Calculated properties

- Ca₃SiBr₂ in No. 71: r2SCAN+rVV10 cell volume per atom 28.4 Å³/atom
- Ge₃Si₁₃ in No. 1, Br interstitial: DFT (r2SCAN) (remark: may include the filling of a band, with the framework broken) binding energy Eb of one inserted Br atom -3.29 eV
- Ni₃Ta₄ in No. 191: DFT (r2SCAN) net magnetic moment μ 0.00 μB per atom
- Ge₄Se₉ in No. 29: r2SCAN+D4 net magnetic moment μ 0.00 μB per atom
- ZrCrSi in Pnma, (111) surface: DFT (r2SCAN) surface formation energy 2.17 J/m^2
- Ge₅Te₆ in No. 166, (011̄8) surface plane: r2SCAN+D4 (remark: perhaps lowered by a distortion) surface formation energy 0.29 J/m^2
- Al₃Cr in No. 139: DFT (r2SCAN) K0 101 GPa
- BiAlB₂O₆ in No. 148: r2SCAN+rVV10 enthalpy of formation -2.54 eV per atom
- CuTl₂LiSe₄ in No. 82: hybrid DFT (HSE06) computed band gap Eg 0.69 eV
- Ti2SnN in P63/mmc, (10-10) surface: DFT (r2SCAN) adsorption energy of intact H₂ (r²SCAN) -0.25 eV
- Cr2B in Fddd, (130) surface: DFT (r2SCAN) surface formation energy 3.24 J/m^2
- Ni₅CoY₂ in No. 160: DFT (r2SCAN) (remark: the magnetic order is undecided) largest atomic magnetic moment 1.75 Bohr magnetons, saturation magnetization 0.23 T, absolute value of the spin polarization at EF 45 %, energy gain of the FM state over the most stable alternative spin configuration 4 meV per magnetic atom
- Ag₂BaO₂ in No. 141: hybrid DFT (HSE06) enthalpy of formation -1.13 eV per atom
- TiTm₂O₅ in No. 62: G0W0@r2SCAN, before the exciton (remark: 4f levels left out) computed Eg (G0W0, no excitonic correction) 5.84 eV
- L12 Pt3Ag in Pm-3m: r2SCAN+rVV10 net magnetic moment μ 0.00 μB per atom
- AlCuSeS in No. 9: DFT (r2SCAN) crystallographic density Dx 4.20 g/cc, decomposition energy ΔEd (compound minus competing phases) 5 meV/atom, atomization energy per atom 4.10 eV per atom
- Zn₂K₂Se₃ in No. 15: r2SCAN+rVV10 cell volume per atom 26.3 Å³/atom
- IrNiMg₂O₆ in No. 14: DFT (r2SCAN) net magnetic moment μ 0.10 μB per atom
- Bi₄GeSe₇ in No. 164: r2SCAN+rVV10 crystallographic density Dx 7.25 g/cc, decomposition energy ΔEd (compound minus competing phases) 16 meV/atom, atomization energy per atom 3.15 eV per atom
- HfZr2N4 in Pnma, (100) surface: DFT (r2SCAN) surface formation energy 1.70 J/m^2
- Ti₄C₃ in No. 65, (201) surface plane: DFT (r2SCAN) (remark: on (201), next to Ti) energy barrier for NH₃ dissociation from the molecularly adsorbed state (r²SCAN) 0.72 eV, dissociative chemisorption energy of NH₃ with fragments on neighbouring sites at the r²SCAN level -1.97 eV, DFT-r2SCAN transition-state energy for bond cleavage in NH₃ -0.255 eV
- LaP3O9 in C2221: HSE06 with spin-orbit coupling where it matters, at 300 K density of states effective mass for electrons mde with the HSE06 hybrid functional 0.57 m_0
- nickel tantalate in No. 136: r2SCAN+U+rVV10 net magnetic moment μ 0.00 μB per atom
- MgP₂ in No. 33: DFT (r2SCAN) ε∞ (r2SCAN) 6.79
- Y16Bi15VO48 in P1: DFT (r2SCAN) crystallographic density Dx 7.01 g/cc, decomposition energy ΔEd (compound minus competing phases) 94 meV/atom, atomization energy per atom 5.58 eV per atom
- Sc₂Se₂S in No. 70, spin polarization neglected: r2SCAN+rVV10 enthalpy of formation -2.05 eV per atom
- Sn₂Hg₃Ag₄Se₉ in No. 1, (11̄0) surface plane: DFT (r2SCAN) surface formation energy 0.19 J/m^2
- Mo2TeSe3 in P21/m: r2SCAN+rVV10 cell volume per atom 22.0 Å³/atom
- zinc-blende cobaltous oxide: DFT (r2SCAN) enthalpy of formation -1.12 eV per atom [experiment: CoO (Fm-3m): formation enthalpy = -237.7 kJ/mol (298 K, Kubaschewski thermochemical tables)]
- Y3Rh2In3 in P-62m: DFT (r2SCAN) computed band gap Eg 0.00 eV
- VTa₇Mg₁₆N₂₄ in No. 6, spin polarization neglected: r2SCANh computed band gap Eg 3.65 eV
- MoTiC₂ in No. 166: DFT (PBEsol) cell volume per atom 10.0 Å³/atom